Computed values

We ran PET-MAD-S 1.6+D3(BJ) (machine-learned potential) on rhombohedral ZnGeN2 (R-3m, rhombohedral) and found that its bulk modulus B is 226 GPa.
When tetragonal ordered Hf0.5Ti0.5C (I41/amd, tetragonal) is calculated with PET-OMAD-S (machine-learned potential), the bulk modulus B is 253 GPa.
We ran DFT (PBEsol) on tetragonal Mo2Al3 (I4/mmm, tetragonal) and found that its bulk modulus B is 153 GPa.
We ran PET-OMAD-S (machine-learned potential) on tetragonal SnZrSe4 (I-4, tetragonal) and found that its bulk modulus B is 11 GPa.
We ran DFT (PBEsol) on α-NaFeO2-type KBiS2 and found that its bulk modulus B is 42 GPa.
We ran DFT (PBEsol) on MgZnO2 (P4/mmm) and found that its bulk modulus B is 174 GPa.
We ran DFT (PBEsol) on BeCdSSe (P3m1) and found that its bulk modulus B is 63 GPa.
We ran PBE+D3(BJ) on B2NP (Amm2) and found that its bulk modulus B is 164 GPa.
When trigonal GaAl2N3 (P3m1, trigonal) is calculated with PET-OMAD-S (machine-learned potential), the bulk modulus B is 190 GPa.
When W3Ni (Pm-3m) is calculated with DFT (PBEsol), the bulk modulus B is 295 GPa.
When cubic ordered K0.75Na1.25S (P-43m, cubic) is calculated with DFT (PBEsol) (remark: doubtful: the cell is unstable against strain in DFT), the bulk modulus B is 25 GPa.
When hexagonal Ag3Cu3Sn2 (P-6m2, hexagonal) is calculated with DFT (PBEsol), the bulk modulus B is 111 GPa.
We ran PET-OMat-S (machine-learned potential) on tetragonal IrCuAl2 (P4/mmm, tetragonal) and found that its bulk modulus B is 159 GPa.
When cubic Ba2MgWS6 (Fm-3m, cubic) is calculated with DFT (PBEsol), the bulk modulus B is 68 GPa.
We ran DFT (PBEsol) on trigonal Ga2AlN3 (P3m1, trigonal) and found that its bulk modulus B is 193 GPa.
We ran PET-OMAD-S+D3(BJ) (machine-learned potential) on cubic CaCl2 (Fm-3m, cubic) and found that its bulk modulus B is 45 GPa.
We ran DFT (PBEsol) on rock-salt HfB (Fm-3m) and found that its bulk modulus B is 182 GPa.
When beta-HGaO2 (Pmn21) is calculated with PET-OMAD-S (machine-learned potential), the bulk modulus B is 154 GPa.
We ran DFT (PBEsol) on trigonal GaAl2SbP2 (P3m1, trigonal) and found that its bulk modulus B is 69 GPa.
When cubic TiC (at 6 GPa) is calculated with DFT (PBEsol), the bulk modulus B is 292 GPa. As measured, TiC (NaCl structure, Fm-3m) at ambient pressure has a bulk modulus of 242 GPa (from elastic constants).
When sudburyite (PdSb) (P63/mmc) is calculated with DFT (PBEsol), the bulk modulus B is 122 GPa.
We ran DFT (PBEsol) on cubic YAl2 (Fd-3m, cubic) and found that its bulk modulus B is 84 GPa. Measurements on it find a bulk modulus of 80 GPa.
We ran PET-OMAD-S (machine-learned potential) on L12 AuCu3 (Pm-3m, cubic) and found that its bulk modulus B is 151 GPa. Experimentally, it has a bulk modulus of 152 GPa.
When trigonal SiC (P3m1, trigonal) is calculated with DFT (PBEsol), the bulk modulus B is 206 GPa. When SiC (phase not stated) is measured, the bulk modulus is 221 GPa.
We ran PET-OMat-S (machine-learned potential) on D022 TiAl3 and found that its bulk modulus B is 100 GPa. Experiment gives TiAl3 (I4/mmm) a bulk modulus of 105.6 GPa (tI8, polycrystal, average of single-crystal constants).
When BaAlGe (P-6m2) is calculated with DFT (r2SCAN), the bulk modulus B is 48 GPa.
When rutile GeO2 (P42/mnm, tetragonal) (at 12 GPa) is calculated with PET-OMAD-S (machine-learned potential), the bulk modulus B is 284 GPa. Experimentally, GeO2 (rutile structure, P42/mnm) at ambient pressure has a bulk modulus of 257.6 GPa (298 K, adiabatic).
When Cs2AgBiCl6 double perovskite is calculated with DFT (PBEsol), the bulk modulus B is 30 GPa.
When L21 NbRu2Al (at 12 GPa) is calculated with PET-OMAD-S (machine-learned potential), the bulk modulus B is 283 GPa.
We ran DFT (PBEsol) on rhombohedral NaNS3 (R-3c, rhombohedral) and found that its bulk modulus B is 21 GPa.
When hexagonal NbMo2CN2 (P-6m2, hexagonal) is calculated with DFT (r2SCAN), the bulk modulus B is 357 GPa.
We ran DFT (PBEsol) on InP (at 3 GPa) and found that its bulk modulus B is 81 GPa. In the lab, InP (F-43m) at ambient pressure shows a bulk modulus of 71 GPa (from measured elastic constants).